Computed values

r²SCAN+D3(BJ) predicts that orthorhombic Sr2BaSiO5 [No. 69] has an average ε∞ of 3.383 and a directionally averaged long-wavelength refractive index of 1.839.
BEEF-vdW predicts that orthorhombic ZnBaTe2O7 [No. 40] (at 5 GPa) has a volume of 14.0 Å^3/atom. In the lab, ZnBaTe2O7 (Ama2) at ambient pressure shows a volume of 14.12 Å³/atom (296 K, diffraction).
DFT-PBEsol gives orthorhombic PdPt2B [No. 74] a ΔHf of -0.19 eV atom⁻¹.
DFT (LDA) predicts that monoclinic AuAgS [No. 11] (remark: doubtful: the gap is so narrow that the bands may be inverted) has a direction-averaged hole mass mh (harmonic mean) of 0.104 m₀.
r²SCAN+rVV10 predicts that pseudobrookite-type magnesium dititanate has a ΔHf of -3.32 eV atom⁻¹. Measurements on it find a formation enthalpy of -2509 kJ/mol, or -3.251 eV/atom (298 K, NIST-JANAF thermochemical tables).
DFT (LDA) predicts that AlWO4 [Cmmm] (remark: doubtful: it includes the strain energy of another functional's geometry) has a ΔHf of -2.91 eV atom⁻¹.
rev-vdW-DF2 gives tetragonal tin monocarbide [No. 136] (+1% uniaxial strain along [001]) a volume of 17.1 Å^3/atom.
PET-OMat-S+D3(BJ) (machine-learned potential) predicts that orthorhombic ordered GaSBr0.5I0.5 [No. 25] has a volume of 24.8 Å^3/atom.
HSE06+D3 gives triclinic PdSe2Br2Cl4 [No. 2] (at 6 GPa) (remark: doubtful: the cells may differ in a second way, such as a distortion that only some of them made, so their differences needn't come from the stated change) a computed minimum direct band gap of 2.459 eV.
PBEsol+D3(BJ) gives Ga2CS [I-42d] (-1.2% biaxial strain in the (100) plane) a computed minimum direct band gap of 1.513 eV.
HSE06+D3 gives monoclinic ScLiI4 [No. 10] a lattice parameter a of 7.233 angstrom, a lattice parameter b of 4.164 angstrom, a lattice parameter c of 7.405 angstrom, a mass density of 4.366 g/cm^3, a mean nearest-neighbor separation of 2.878 angstrom and a conventional-cell β of 107.4 °.
DFT-PBEsol predicts that hexagonal Pd3Ir3Ge2Si [No. 174] has a lowest Γ-point phonon frequency excluding acoustic modes (imaginary reported as negative) of 30.92 cm-1.
PET-OMat-S (machine-learned potential) predicts that trigonal InCdMoF6 [No. 149] has a G_Hill of 10.50 GPa, an isotropic Young's modulus in the Voigt–Reuss–Hill (VRH) scheme of 28.01 GPa, an elastic stiffness c11 of 60.54 GPa, an elastic stiffness c12 of 37.40 GPa, an elastic stiffness c13 of 19.68 GPa and an elastic stiffness c33 of 23.72 GPa.
DFT-r2SCAN gives rhombohedral Zn4BeS4Se [No. 160] a static dielectric constant κ of 8.6.
HSEsol gives tetragonal ordered Ga0.2Al0.8Sb [No. 82] a computed minimum direct band gap of 1.853 eV. Experiment gives Ga0.2Al0.8Sb (alloy, F-43m) a band gap of 1.49 eV (300 K, cast ingot, p-type 8.6e17 to 2.8e18 cm-3, optical).
DFT-r2SCAN gives tetragonal ordered RhNiAs0.5P0.5 [No. 99] a volume of 12.5 Å^3/atom.
DFT-PBEsol predicts that orthorhombic MgSr2Se3 [No. 71] (remark: doubtful) has an electron band mass of 0.19 m₀.
DFT-r2SCAN gives wolframite-type ScNbO4 [P2/c] (remark: without LO-TO splitting) an ω_max(Γ) of 821 cm-1.
SevenNet-l3i5 (machine-learned potential) gives tetragonal AgTi4 [No. 139] a G_Hill of 20.13 GPa, an isotropic Young's modulus in the Voigt–Reuss–Hill (VRH) scheme of 56.83 GPa, an elastic stiffness c11 of 150.0 GPa, an elastic stiffness c12 of 91.63 GPa, an elastic stiffness c13 of 101.8 GPa and an elastic stiffness c33 of 103.6 GPa.
r²SCAN+SOC predicts that Ti2TaGe6 [C222] has a N(E) within ~0.2 eV of EF of 0.316 states/eV per atom.
rigid-ion Morse (force field) gives zinc aluminate spinel [No. 227] (-1.5% uniaxial strain along [110]) (remark: without LO-TO splitting) an ω_max(Γ) of 967 cm-1. When unstrained ZnAl2O4 (Fd-3m) is measured, the highest zone-centre phonon is 758 cm⁻¹ (single crystal, Raman).
MACE-MPA-0 (machine-learned potential) gives rhombohedral Zn3Ba3AsP2H3 [No. 146] a lowest Γ-point phonon frequency excluding acoustic modes (imaginary reported as negative) of 62.90 cm-1.
DFT-r2SCAN gives tetragonal BeMgSi2As4 [No. 82] a longitudinal acoustic velocity (polycrystalline average) of 5.890 km/s, a transverse elastic wave velocity in the polycrystal of 3.385 km/s and a Debye temperature from elastic wave velocities of 404.6 K.
DFT-HSE06 gives orthorhombic Zr3ZnN [No. 47] a ΔHf of -0.83 eV atom⁻¹.